AsSe2 (C2) was studied in r2SCAN+rVV10, where its D_calc equals 4.87 g/cm^3, its E_compound − E_competing phases equals 15 meV per atom and its cohesive energy of the solid equals 2.92 eV/atom.
Within r2SCAN+rVV10, PdInSn2(201) surface (Cmce) is found to have a surface energy γ of 0.86 J m⁻².
BaSn(BO3)2 (R-3) was studied in HSE06 hybrid DFT, where its calculated energy band gap equals 5.72 eV.
Within r2SCAN meta-GGA, V3Zn (Pm-3n) is found to have a heat of formation of -0.02 eV/atom.
Within r2SCAN meta-GGA, CuMoO4-III (P-1) is found to have an incompressibility of 105 GPa. Experimentally, it has a bulk modulus of 67 GPa (α, powder, second-order Birch-Murnaghan fit, B0' fixed at 4, high-pressure XRD).
Mn3WO6 (R-3) was studied in r2SCAN meta-GGA, where its volume equals 11.7 Å^3/atom. Experimentally, Mn3WO6 (R-3) has a volume of 11.96 Å³/atom (diffraction).
Y2C (R-3m) (element: C) was studied in a learned potential, harmonic, on a structure that the potential relaxed and DFT didn't, where its lowest Γ-point optical phonon frequency from a machine-learned potential (negative if imaginary) equals 137 1/cm, its ω_max(Γ) (MLIP, no LO-TO splitting) equals 409 1/cm, its MLIP-predicted frequency of the softest cell-doubling mode (negative for an unstable mode) equals 34 1/cm, its imaginary soft-mode frequency from an ML potential (most negative value, 0 if none) equals 0 1/cm, its maximum phonon frequency (machine-learning potential) equals 518 1/cm and its MLIP-predicted mean phonon wavenumber equals 233 1/cm.
Within HSE06 with spin-orbit coupling, on the junction's k-mesh, CdBe4Te5 (I-4m2) is found to have a calculated band gap of the junction material with spin-orbit coupling of 2.21 eV.